Calculated properties

| Compound | Symmetry | Functional | G-modulus [GPa] | Tensile modulus [GPa] | Poisson's ratio | Crystal density [g/cm³] | Bulk modulus (K) [GPa] | Ranganathan–Ostoja-Starzewski anisotropy index | measured |
|---|---|---|---|---|---|---|---|---|---|
| Ag3AsS4 | Pmn2_1 | r²SCAN | 12.1 | 33.5 | 0.38 | 4.84 | 44.9 | 0.40 | - |
| AlCa2Si2 | P4/mbm | r²SCAN | 52.9 | 124 | 0.17 | 2.52 | 63.1 | 0.32 | - |
| A15 W3Si | - | r²SCAN | 153 | 392 | 0.28 | 16.2 | 298 | 0.28 | density = 16.2 g/cm³ (X-ray) |
| GaIn3O6 | R-3 | r²SCAN | 71.5 | 189 | 0.32 | 6.94 | 177 | 0.41 | - |
| BaZn3C4O12 | R32 | r²SCAN | 27.7 | 76.6 | 0.38 | 4.34 | 103 | 0.51 | - |
| RuGdO4 | C2/c | r²SCAN | 75.8 | 197 | 0.30 | 7.27 | 160 | 0.22 | - |
| Ga2MgS4 | I-42m | r²SCAN | 23.7 | 60.8 | 0.29 | 3.15 | 46.3 | 2.1 | - |
| CrZr2Si2 | C2/m | r²SCAN | 92.7 | 227 | 0.23 | 5.66 | 138 | 0.23 | - |
| IrNi3Zr4 | Pmm2 | r²SCAN | 37.7 | 105 | 0.39 | 8.90 | 155 | 3.3 | - |
| Al3IrY10 | P6_3/mmc | r²SCAN | 22.4 | 59.2 | 0.32 | 4.98 | 55.0 | 0.49 | - |
| CuIrSc2 | Fm-3m | r²SCAN | 48.0 | 129 | 0.34 | 8.58 | 136 | 0.55 | - |
| Al2RhNi | Pmma | r²SCAN | 67.2 | 181 | 0.34 | 7.13 | 194 | 6.4 | - |
| Al3Na7O8 | P-1 | r²SCAN | 39.3 | 98.9 | 0.26 | 2.68 | 66.9 | 0.38 | - |
| RbMgCO3F | P-62m | r²SCAN | 31.3 | 81.8 | 0.31 | 3.40 | 69.3 | 0.76 | - |
| Cu6As4S9 | P1 | r²SCAN | 29.4 | 76.7 | 0.30 | 4.46 | 65.2 | 0.66 | density = 4.46 g/cm³ (sinnerite, synthetic, calculated from cell, X-ray cell) |
| AlZn3Ba2 | Cm | r²SCAN | 9.3 | 25.4 | 0.36 | 5.01 | 29.0 | 9.0 | - |
| CuRuZr4 | Cmmm | r²SCAN | 55.4 | 146 | 0.31 | 7.64 | 131 | 0.13 | - |
| NiMnLa2Ge4 | Amm2 | r²SCAN | 39.7 | 103 | 0.30 | 6.96 | 84.5 | 0.41 | - |
| Pt2Sc2GeSi3 | Cm | r²SCAN | 64.4 | 167 | 0.30 | 8.09 | 136 | 0.47 | - |
| tetragonal HfH2 | - | r²SCAN | 24.5 | 69.7 | 0.42 | 11.6 | 153 | 13 | density = 11.4 g/cm³ (tetragonal, 298 K) |
| CuInTe2 | I-42d | r²SCAN+rVV10 | 21.7 | 57.1 | 0.32 | 6.04 | 52.1 | 0.84 | Young's modulus = 64 GPa (chalcopyrite, ultrasound), Poisson's ratio = 0.313, density = 6.1 g/cm³ (chalcopyrite), bulk modulus = 45.4 GPa (chalcopyrite) |
| B1 BaSe | - | r²SCAN+rVV10 | 23.6 | 59.4 | 0.26 | 4.98 | 40.8 | 1.1 | density = 5.02 g/cm³ (B1), bulk modulus = 39.6 GPa (298 K, isothermal) |
| IrRuTiMg | F-43m | r²SCAN | 91.3 | 238 | 0.30 | 10.4 | 198 | 0.00 | - |
| BaMg11 | I41/amd | r²SCAN | 27.8 | 65.4 | 0.17 | 2.15 | 33.5 | 0.06 | - |